Computed values

Compound	Space group	Functional	Remark	Highest zone-center phonon [cm⁻¹]	observed
Rh-Ni-Al compound RhNiAl₂	P4/mmm	PET-OMat-S (machine-learned potential)	without LO-TO splitting	387	-
Mg₂SnSiN₄	I4̄	PET-MAD-S 1.6+D3(BJ) (machine-learned potential)	without LO-TO splitting	794	-
YSc₂InN₄ (yttrium scandium indium nitride)	I4̄m2	PET-OMAD-S (machine-learned potential)	without LO-TO splitting	514	-
Bi₂Sb₂S₃Te₃	Cm	PET-OMAD-S (machine-learned potential)	without LO-TO splitting	238	-
ZrPbPBr	Pmn2₁	optB88-vdW	without LO-TO splitting	352	-
FeCoB2	Pmn21	PET-OMat-S (machine-learned potential)	without LO-TO splitting	731	-
Ti2SiGe	C2/m	PBEsol	without LO-TO splitting	375	-
TiSnS4	Imma	LDA	without LO-TO splitting	359	-
InAlO3	C2/m	SevenNet-l3i5 (machine-learned potential)	without LO-TO splitting	766	-
SnGeSeTe	R3m	SevenNet-l3i5 (machine-learned potential)	without LO-TO splitting	163	-
Pt2GeSi	Pmc21	PET-MAD-S 1.6 (machine-learned potential)	without LO-TO splitting	360	-
MgIn₂TiN₄ (magnesium indium titanium nitride)	P6̄m2	PET-OMat-S (machine-learned potential)	without LO-TO splitting	557	-
Pb₂SnS₂Se	P3m1	MACE-MPA-0 (machine-learned potential)	without LO-TO splitting	238	-
Cd₃F₂Br₄	I4/mmm	PBEsol	without LO-TO splitting	481	-
In3Ga2P5	I-4m2	PET-OMAD-S (machine-learned potential)	without LO-TO splitting	349	-
Bi₄PO₄Cl	C2/m	SevenNet-l3i5 (machine-learned potential)	without LO-TO splitting	466	-
SnSi₂CGe₂	Imm2	PET-OMat-S (machine-learned potential)	without LO-TO splitting	759	-
Rh-Co compound RhCo	P6̄m2	PBEsol	without LO-TO splitting	280	-
FeCu	P4/mmm	PBEsol	without LO-TO splitting	285	-
RbYCdAs2	Cmc21	PET-OMat-S (machine-learned potential)	without LO-TO splitting	203	-
Ag-Pd-Sn compound Ag₂PdSn	P2₁/m	SevenNet-l3i5 (machine-learned potential)	without LO-TO splitting	151	-
FeCo2Ni3	P4mm	EAM (force field)	without LO-TO splitting	314	-
SnGe₂SeTe₂	P3m1	PET-MAD-S 1.6 (machine-learned potential)	without LO-TO splitting	184	-
MoGeSi	Pnma	MACE-MPA-0 (machine-learned potential)	without LO-TO splitting	333	-
HfZr2N3	P-3m1	SevenNet-0 (machine-learned potential)	without LO-TO splitting	489	-
lithium thioindate	R3m	PBEsol	without LO-TO splitting	433	LiInS2 (Pna21): highest zone-centre phonon 400.4 cm⁻¹ (single crystal, polarized infrared reflectivity fit)
Zr₃WRu₂Si₃ (zirconium tungsten ruthenium silicide)	Amm2	PET-OMat-S (machine-learned potential)	without LO-TO splitting	395	-
Na₂Ag₃Cl₅ (sodium silver chloride)	C2/m	PET-OMAD-S (machine-learned potential)	without LO-TO splitting	199	-
In₂GaSb₃ (indium gallium antimonide)	Imm2	PBEsol	without LO-TO splitting	208	-
GeSi₃C₃Sn	P3m1	PET-OMAD-S (machine-learned potential)	without LO-TO splitting	811	-
In₄Te₂SeS	Pm	PBE+D3(BJ)	without LO-TO splitting	253	-
Lu-La compound LuLa	P6̄m2	PBEsol	without LO-TO splitting	86	-